Simulation summary

Q: What does PET-OMAD-S+D3(BJ) (machine-learned potential) give for LiCl in P63/mmc?
A: The volume is 16 Å³ per atom.
When LiCl (Fm-3m) is measured, the volume is 17.00 Å³/atom (diffraction).

Q: What does DFT (PBE) give for PtPd2Ni3Si3 in Amm2, orthorhombic (-1.6% (010) biaxial strain)?
A: The density of states within about 0.2 eV of the Fermi level is 0.246 states/eV per atom, the energy relative to the unstrained cell is 4.399 meV/atom and the mean in-plane stress, positive in tension is -3.673 GPa.